| Compound | Space group | System | Functional | Result | expt. |
|---|---|---|---|---|---|
| Sc3AgIn2 | P4/mmm | - | r2SCAN meta-GGA | lattice parameter a 3.396 Å; c lattice constant 11.22 Å; density 6.060 g/cc; nearest-neighbor distance averaged over all atoms 3.019 Å | - |
| Sc2SiTe | #166 | -1% equibiaxial strain in (10-10) | r2SCAN meta-GGA | lattice parameter a 4.006 Å; c lattice constant 19.93 Å; density 4.457 g/cc; nearest-neighbor distance averaged over all atoms 2.775 Å; smallest first-neighbour distance of tellurium 2.970 Å; maximum first-shell bond length around tellurium 2.983 Å | - |
| L12 Pt3Fe | #221 | - | r2SCAN meta-GGA | lattice parameter a 3.889 Å; density 18.09 g/cc; nearest-neighbor distance averaged over all atoms 2.750 Å; average distance from Pt to its 12 nearest neighbors 2.750 Å | a = 3.9 Å (cP4), density = 18.42 g/cm³ (isoferroplatinum, calculated from X-ray cell) |
| WInO4 | #65 | +3% equibiaxial strain in (001) | r2SCAN meta-GGA | lattice parameter a 6.972 Å; lattice parameter b 7.207 Å; c lattice constant 2.970 Å; density 8.070 g/cc; nearest-neighbor distance averaged over all atoms 1.995 Å; smallest first-neighbour distance of indium 2.161 Å | - |
| delta′-NbN | - | - | r2SCAN meta-GGA | lattice parameter a 2.969 Å; c lattice constant 5.582 Å; density 8.332 g/cc; nearest-neighbor distance averaged over all atoms 2.210 Å | a = 2.968, c = 5.535 Å (δ (NbN II), hexagonal, X-ray powder diffraction); NbN (phase not stated): density = 8.4 g/cm³ (298 K) |
| KHg2AlS4 | #23 | - | r2SCAN meta-GGA | lattice parameter a 6.452 Å; lattice parameter b 7.592 Å; c lattice constant 8.538 Å; density 4.729 g/cc; nearest-neighbor distance averaged over all atoms 2.435 Å; smallest first-neighbour distance of aluminum 2.271 Å | - |
| γ-CsPbI3 | Pnma | -0.5% biaxial strain in the (001) plane | HSE06 hybrid DFT | lattice parameter a 10.74 Å; lattice parameter b 4.837 Å; c lattice constant 18.17 Å; density 5.071 g/cc; nearest-neighbor distance averaged over all atoms 3.336 Å; smallest first-neighbour distance of cesium 3.951 Å | CsPbI3 (Pnma): a = 10.45, b = 4.796, c = 17.76 Å (295 K, diffraction, on the paper's own axes) |
| α-AgGaO2 | R-3m | -1% biaxial strain in the (0001) plane | r2SCAN meta-GGA | lattice parameter a 2.961 Å; c lattice constant 18.70 Å; density 7.352 g/cc; nearest-neighbor distance averaged over all atoms 2.017 Å; smallest first-neighbour distance of gallium 1.989 Å; maximum first-shell bond length around gallium 1.989 Å | unstrained AgGaO2 (3-layer polytype, R-3m): a = 2.989, c = 18.523 Å (powder XRD) |
| Ag2ZnSiO4 | #7 | -3% equibiaxial strain in (001) | HSE06 hybrid DFT | lattice parameter a 5.302 Å; lattice parameter b 5.373 Å; c lattice constant 8.949 Å; density 6.011 g/cc; nearest-neighbor distance averaged over all atoms 1.853 Å; smallest first-neighbour distance of oxygen 1.630 Å | Ag2ZnSiO4 (Pc): a = 5.42 Å (powder X-ray diffraction, on the paper's own axes) |
| PdNi2Al | #123 | P = 7.5 GPa | r2SCAN meta-GGA | lattice parameter a 3.579 Å; c lattice constant 3.678 Å; density 8.841 g/cc; nearest-neighbor distance averaged over all atoms 2.530 Å; smallest first-neighbour distance of palladium 2.530 Å; maximum first-shell bond length around palladium 2.566 Å | - |
| B3N2P | Imm2 | - | r2SCAN meta-GGA | lattice parameter a 2.788 Å; lattice parameter b 8.422 Å; c lattice constant 3.948 Å; density 3.276 g/cc; nearest-neighbor distance averaged over all atoms 1.643 Å; smallest first-neighbour distance of boron 1.596 Å | - |
| Ga6PAs4Sb | #25 | - | r2SCAN meta-GGA | lattice parameter a 4.038 Å; lattice parameter b 4.038 Å; c lattice constant 17.11 Å; density 5.181 g/cc; nearest-neighbor distance averaged over all atoms 2.458 Å | - |